LaSO (space group Cmce) by HSE06+D3(BJ) => calculated energy gap 2.5 eV [observed: optical gap = 2.56 eV (the onset of absorption within the sulphur pairs, at an unstated temperature, by diffuse reflectance, on a powder)]
Mo3ReS8 (space group Cm) by r²SCAN+rVV10 => calculated energy gap 0.0 eV